SrCu2Ga (C2/m) by r²SCAN+SOC -> average volume per atom 20.7 Å^3/atom; vs measured: SrCu2Ga (R-3m): volume 20.96 Å³/atom (diffraction)
Na₂ScInI₄Br₂ (P1̄, #2) by SevenNet-l3i5 (machine-learned potential) -> polycrystalline shear modulus in the Voigt-Reuss-Hill approximation 5.05 GPa, aggregate Young's modulus Y (VRH) 13.14 GPa, Poisson's ratio (Hill) 0.302, longitudinal wave velocity of the polycrystalline aggregate 2.186 km s⁻¹, polycrystalline transverse sound velocity 1.165 km s⁻¹, elastic Debye temperature θD 114.3 K
TaAu₅ (C2/m, #12), (001) biaxial strain, ε = -1.5% by DFT (LDA) (remark: doubtful) -> elastic strain energy 5.554 meV per atom
chalcopyrite AgAlS₂ by DFT-PBEsol -> min. optical phonon freq. at Γ (imag. as negative) 34.90 cm-1, lattice thermal conductivity parallel to c (300 K) 1.185 W/(m·K)
LaCoAl₅ (P4/mmm, #123) by r²SCAN+rVV10 -> N(E) within ~0.2 eV of EF 0.255 states/eV per atom
TaSe2 (R-3m) by HSEsol -> N(E) within ~0.4 eV of EF 0.397 states/eV per atom
Ba₃CaSe₄ (P4/mmm, #123), uniaxial strain ∥ [110]: -3% by RS-DDH -> calculated lowest direct band-gap energy E_dir 3.060 eV
Ti₃B₂ (P4/mbm, #127) by HISS -> calculated VBM–CBM gap 0.00 eV
Sr₂AgAuPd₂Si₄ (C222, #21) by DFT-HSE06 -> ΔHf -0.57 eV per atom
MoGe (Pm-3m) by DFT (LDA) (remark: without LO-TO splitting) -> top zone-centre optical mode 206 cm-1
KSrHgBi (F4̄3m, #216) by DFT-r2SCAN -> CBM effective mass 0.22 mₑ
KCdP (P6₃/mmc, #194) by DFT-PBEsol -> calculated VBM–CBM gap 0.34 eV
Sr2N2F (C2/c) by PET-MAD-S 1.6 (machine-learned potential) -> bulk elastic modulus 52 GPa
CdAlSiN₃ (P2₁, #4), under biaxial strain of +3% in the (100) plane, other dimensions fixed by DFT-HSE06 -> mean NN distance 1.874 Å, smallest first-neighbour distance of aluminum 1.901 Å, largest Al–ligand distance in the first coordination shell 1.963 Å
SrZrO3 (C2/m) by DFT-PBEsol -> average volume per atom 15.1 Å^3/atom; vs measured: SrZrO3 (Pnma): volume 13.79 Å³/atom (diffraction)
RuW₃O₈ (Immm, #71) by DFT-PBEsol -> N(E) within ~0.4 eV of EF 0.413 states/eV per atom, polycrystalline shear modulus in the Voigt-Reuss-Hill approximation 122.2 GPa, aggregate Young's modulus Y (VRH) 320.6 GPa, highest zone-center phonon frequency of the computed cell 850.9 cm-1, Poisson's ratio (Hill) 0.312, longitudinal wave velocity of the polycrystalline aggregate 6.714 km s⁻¹